Simulation summary

| Crystal | Space group | Case | Functional | Remark | Result | lab value |
|---|---|---|---|---|---|---|
| Nb2SiSb3 | #115 | - | SevenNet-l3i5 (machine-learned potential) | - | ΔEf -0.30 eV/atom | - |
| RbGeSbBr6 | #149 | -1% uniaxial strain along [0001] | r2SCAN meta-GGA | - | avg. transverse strain εT 0.229 % | - |
| cubic Na3Sb | - | +2.25% biaxial strain in the (001) plane | N12-SX | - | calculated band gap 0.83 eV | Na3Sb (hexagonal, Na3As type, P63/mmc): band gap 1.1 eV (n-type) |
| Ba3Mn2O8 | R-3m | - | r2SCAN+rVV10 | - | largest on-site spin moment 1.535 Bohr magnetons | - |
| AuZn | #141 | - | HISS | - | density of electronic states g(E) within roughly 0.2 eV on either side of the Fermi level 0.147 states/eV per atom | - |
| Mg5VO6 | #12 | - | DFT (PBEsol) | - | total magnetic moment per atom 0.25 μB/atom | - |
| CaSn2 | P-3m1 | +4.5% uniaxial strain along [11-20], other dimensions held | HISS | - | calculated band gap 0.00 eV | - |
| Zr4AgGa | #97 | - | PET-OMat-S (machine-learned potential) | - | lowest zone-center optical phonon frequency (negative if imaginary) 81.32 1/cm | - |
| Y2Pd2CdHgGe4 | #21 | - | DFT (PBEsol) | doubtful: the cell and its end members may not have kept one structure | ΔE_mix vs. I-4m2 YPdCdGe2 and I-4m2 YPdHgGe2 1.471 meV atom⁻¹ | - |
| Rb2V2BrCl5 | #38 | - | DFT-LDA | not the ground state; doubtful: it includes the strain energy of another functional's geometry | ΔE_mix vs. P63/mmc RbVBr3 and P63/mmc RbVCl3 0.443 meV atom⁻¹ | - |
| SrCa3Rh6Zn2 | #160 | - | SG4 | - | ΔEf -0.34 eV/atom | - |
| MoO2I2 | #15 | - | rVV10 | - | lowest zone-center optical phonon frequency (negative if imaginary) 40.19 1/cm | - |
| Cs4Na2PAs | #187 | - | r2SCAN+SOC | - | atomic volume 39.9 Å³ per atom | - |
| WMo | Cmmm | - | HSE06 hybrid DFT | doubtful: it includes the strain energy of another functional's geometry | ΔEf 0.00 eV/atom | - |
| Ca2ScBiO6 | R-3 | - | DFT (PBEsol) | - | lowest zone-center optical phonon frequency (negative if imaginary) 108.4 1/cm; average high-frequency dielectric constant 4.885; long-wavelength index of refraction (isotropic average) 2.210; double refraction (ne − no) 0.036 | - |
| CoWF6 | #148 | - | PET-OMat-S (machine-learned potential) | without LO-TO splitting | highest phonon wavenumber at q = 0 (without LO–TO splitting) 604 1/cm | - |
| RuGa3 | #136 | - | HSE06 hybrid DFT | - | ⟨dNN⟩ 2.446 Å; unit cell dimension a 6.462 Å; c 6.708 Å; mean separation ⟨d⟩ between ruthenium and its 9 closest neighbors 2.552 Å | a = 6.473, c = 6.706 Å (diffraction) |
| ordered In0.75Al0.25As | #215 | - | r2SCAN+rVV10 | - | calculated band gap 0.67 eV | - |
| Ta4NbMoC3 | #156 | - | r2SCAN meta-GGA | - | ΔEf -0.61 eV/atom | - |
| Sr2GeSe3 | #164 | on the lattice of Sr2SnSe3 | HSE06 hybrid DFT | - | calculated Eg^dir 2.244 eV | - |
| Ti2NbAl5 | #139 | - | PET-OMAD-S (machine-learned potential) | - | ΔEf -0.39 eV/atom | - |
| GeMo2SiSb2 | #115 | - | r2SCAN meta-GGA | - | density of electronic states g(E) within roughly 0.2 eV on either side of the Fermi level 0.665 states/eV per atom; isotropically averaged Drude plasma energy 3.112 eV; in-plane Drude plasma frequency 3.427 eV; unscreened plasma frequency along c 2.358 eV; ρ0λ averaged over transport directions 16.86 10⁻¹⁶ Ω m²; (ρλ)_ab 13.80 10⁻¹⁶ Ω m² | - |
| Ge2SnS2Te | #8 | - | HSEsol | - | atomic volume 23.4 Å³ per atom | - |
| zinc-blende GaAs | #216 | -1% biaxial strain in the (110) plane | Tersoff (force field) | - | E(ε) − E(0) 1.914 meV atom⁻¹; average in-plane stress (tensile positive) -1.355 GPa | - |
| NbAg5 | #123 | - | r2SCAN meta-GGA | - | D_calc 10.13 g/cm3; ⟨dNN⟩ 2.825 Å; unit cell dimension a 2.825 Å; c 12.98 Å; Nb-site bond length averaged over the 12 nearest neighbours 2.929 Å | - |
| ordered Sn0.25Si0.75 | #160 | +0.8% biaxial strain in the (0001) plane | HSE06 hybrid DFT | - | calculated band gap 0.77 eV | - |
| Na2TlPSe4 | #121 | - | HSE06 hybrid DFT | - | calculated band gap 2.83 eV | - |
| CsAgO2 | #15 | - | MACE-MPA-0 (machine-learned potential) | - | atomic volume 25.8 Å³ per atom | - |
| MgCdZnSe2S | C2 | - | DFT (PBEsol) | - | ΔEf -0.85 eV/atom | - |
| Fe2Al3 | #139 | - | PET-OMat-S (machine-learned potential) | - | atomic volume 12.4 Å³ per atom | - |
| Cu2InGaSe4 | I-4 | - | PET-MAD-S 1.6 (machine-learned potential) | - | ΔE_mix vs. I-42m CuInSe2 and I-42m CuGaSe2 -6.016 meV atom⁻¹ | - |
| LiBGeO4 | #82 | on the lattice of LiBSiO4 | HSE06 hybrid DFT | - | calculated band gap 7.11 eV | - |